| Crystal | Space group | Case | Method | Remark | Result | observed |
|---|---|---|---|---|---|---|
| KCd2InSe4 | I-42m | (001) biaxial strain, ε∥ = +3%, ε⊥ = 0 | DSH | - | theoretical lowest direct band-gap energy E_dir 1.700 eV | - |
| KF2 | R-3m | - | r²SCAN | - | low-frequency dielectric constant 7.0 | - |
| Mg3NSb | Pm-3m | - | LDA | - | E_form -0.68 eV/atom | - |
| MgIn2SiO6 | R3 | - | MVS | - | electron effective mass 0.32 m_e | - |
| Hf2Zr3MoN6 | P-62m | - | PBEsol+DMFT | - | maximum PM-phase persistent d-shell moment 0.157 μ_B; largest unscreened (instantaneous) d-shell local moment 1.638 μ_B; quasiparticle mass enhancement factor m*/mb 1.041 | - |
| SrZn2TeO6 | R-3 | - | r²SCAN | - | low-frequency dielectric constant 10.9 | - |
| In4GaAl3As8 | I-4m2 | - | r²SCAN | - | lowest optical-branch frequency at the BZ center (negative for an imaginary mode) 46.96 1/cm; lattice thermal conductivity (κxx + κyy + κzz)/3 at 300 K 20.25 W/(m K); phonon thermal conductivity perpendicular to the c-axis at 300 K 21.05 W/(m K); c-axis component of the lattice thermal conductivity tensor at 300 K 18.64 W/(m K); directionally averaged lattice thermal conductivity at 300 K without isotope scattering 20.31 W/(m K) | - |
| TiV2Ir | F-43m | - | SevenNet-0 (machine-learned potential) | - | mean atomic volume 14.3 Å3/atom | - |
| Mg2Cd4S3Se3 | Cm | in the unit cell of Mg2Pb4S3Se3 | PBEsol | - | lowest optical-branch frequency at the BZ center (negative for an imaginary mode) -35.09 1/cm | - |
| LaYSbTe | R3m | - | MS1 | - | mean atomic volume 31.9 Å3/atom | - |
| Ti3Ga | Pm-3m | - | WC | - | DOS within ~0.2 eV of EF 0.979 states/eV per atom | - |
| BaCu2As2 | P4/nmm | in the unit cell of BaCu2Sb2 | PBEsol | - | lowest optical-branch frequency at the BZ center (negative for an imaginary mode) 20.02 1/cm | - |
| HfZrSe3Te | P3m1 | - | HSE06+D3(BJ) | without LO-TO splitting | highest phonon wavenumber at q = 0 (without LO–TO splitting) 269 1/cm | - |
| Ba2SrIn2P4 | C2/m | - | SOGGA | - | theoretical energy gap 0.25 eV | - |
| MgCd2AsClI2 | Pm | - | HSE06 | - | mean atomic volume 35.4 Å3/atom | - |
| SrCu2In5 | C2/m | - | PBEsol | - | DOS within ~0.2 eV of EF 0.307 states/eV per atom | - |
| NaCaAs | F-43m | - | r²SCAN | - | low-frequency dielectric constant 9.5 | - |
| TiZn2Sb | I-4m2 | - | PBEsol | - | DOS within ~0.2 eV of EF 0.492 states/eV per atom; mean magnitude of the group velocity on the Fermi surface 3.893 10⁵ m/s; arithmetic mean of the Voigt and Reuss shear moduli 64.96 GPa; E_Hill 161.4 GPa; C11 170.2 GPa; C12 89.85 GPa | - |
| ZnInAlS4 | I-4 | -3% (100) biaxial strain | r²SCAN | - | strain energy Es 9.074 meV/atom; mean in-plane stress σ∥ (positive = tensile) -2.229 GPa | - |
| Ag2CdSiTe4 | I-42m | - | SCAN+rVV10 | - | electron effective mass 0.07 m_e | - |
| GaAl2BP4 | R3m | - | r²SCAN | - | E_form -0.42 eV/atom | - |
| A15 V3Pb | Pm-3n | - | SCAN | - | E_form 0.14 eV/atom | - |
| RuPtNiAl3 | P4mm | - | r2SCAN+rVV10 | - | mean atomic volume 13.0 Å3/atom | - |
| Ba2MgB2O6 | C2/m | - | HSE06 | - | theoretical lowest direct band-gap energy E_dir 6.754 eV | - |
| RbK2LaBr6 | R3 | +1% (0001) biaxial strain | N12-SX | - | theoretical energy gap 5.81 eV | - |
| Zr2Sb | P4/nmm | - | PET-OMAD-S (machine-learned potential) | - | mean atomic volume 22.0 Å3/atom | - |
| RbKNa2SeS | Imm2 | - | DD-r2SCANH | - | theoretical energy gap 4.39 eV | - |
| Ba2TiZrO6 | Amm2 | - | DD-PBE0 | - | theoretical energy gap 4.60 eV | Ba2TiZrO6 (alloy, Pm-3m): band gap 3.3 eV (diffuse reflectance) |
| L21 TiNi2In | - | - | SOGGA | - | E_form -0.40 eV/atom | formation enthalpy -114 kJ/mol (by high-temperature direct reaction calorimetry) |
| TiRhPdAg | Pmmm | on the lattice of ZrRhPdAg | PBEsol | - | lowest optical-branch frequency at the BZ center (negative for an imaginary mode) -41.01 1/cm | - |
| 9R-ZnS | R3m | - | TASK | - | theoretical energy gap 3.93 eV | ZnS (phase not stated): band gap 3.68 eV (bulk, approximate value) |
| BaCO3 | R3m | +1% (0001) biaxial strain | OFR2 | - | mean atomic volume 14.4 Å3/atom | unstrained BaCO3 (Pnma): volume 15.23 Å³/atom (diffraction) |